Simulation summary

| Compound | Space group | Case | Functional | Remark | Result | experiment |
|---|---|---|---|---|---|---|
| Nd2CuO4 | Fmmm | - | r²SCAN | doubtful: it includes the strain energy of another functional's geometry | E<sub>f</sub> -2.74 eV/atom | - |
| HfZrS2Se2 | - | sheet | optB86b-vdW | - | computed band gap 0.66 eV | - |
| wurtzite gallium phosphide | - | (10-10) in-plane biaxial strain of +1% | PBEsol | - | unit-cell edge length c 6.378 Å; theoretical density 4.107 g/cm3; ⟨d<sub>NN</sub>⟩ 2.354 Å; minimum first-shell distance around Ga 2.354 Å; longest Ga bond length in the first coordination shell 2.379 Å; strain along the (10-10) plane normal -0.535 % | GaP (P63mc): a = 3.842, c = 6.335 Å (nanostructure, synchrotron X-ray diffraction); unstrained GaP (zincblende, F-43m): density 4138 kg/m³, or 4.138 g/cm³ (298 K) |
| bismuth | P4/nmm, No. 129 | P = 4.5 GPa | PBEsol | - | average DOS within approximately ±0.2 eV of the Fermi level 0.500 states/eV per atom; average Fermi velocity 13.78 10⁵ m/s | - |
| InHF<sub>2</sub> | P4/mmm, No. 123 | (001) in-plane biaxial strain of -2.4% | PBEsol | - | average volume per atom 15.6 Å³ per atom | - |
| BaFe<sub>2</sub>HfO<sub>6</sub> | P4/mmm, No. 123 | - | MACE-MPA-0 (machine-learned potential) | - | lowest Γ-point phonon frequency excluding acoustic modes (imaginary reported as negative) -209.2 cm^-1 | - |
| BiSbSe2I2 | Pmn21 | - | PET-OMat-S+D3(BJ) (machine-learned potential) | - | lowest Γ-point phonon frequency excluding acoustic modes (imaginary reported as negative) 24.91 cm^-1 | - |
| InScMn2O6 | P-3m1 | - | MACE-MPA-0 (machine-learned potential) | - | bulk modulus B 162 GPa | - |
| BiInSeTe2 | - | sheet | rSCAN | - | hole eff. mass (directional harmonic avg.) 0.259 m0 | - |
| ordered AlP<sub>0.5</sub>As<sub>0.5</sub> | R3m, No. 160 | (0001) in-plane biaxial strain of +1% | PBE0@PBE | - | computed band gap 2.75 eV | - |
| PdNiGe2 | Pmn21 | - | PET-OMat-S (machine-learned potential) | - | average volume per atom 15.2 Å³ per atom | - |
| K3CoV2O8 | C2/m | - | PBE+U | - | unit-cell edge length a 9.831 Å; unit-cell parameter b 5.804 Å; unit-cell edge length c 7.529 Å; interaxial angle β in the conventional cell 92.00 ° | - |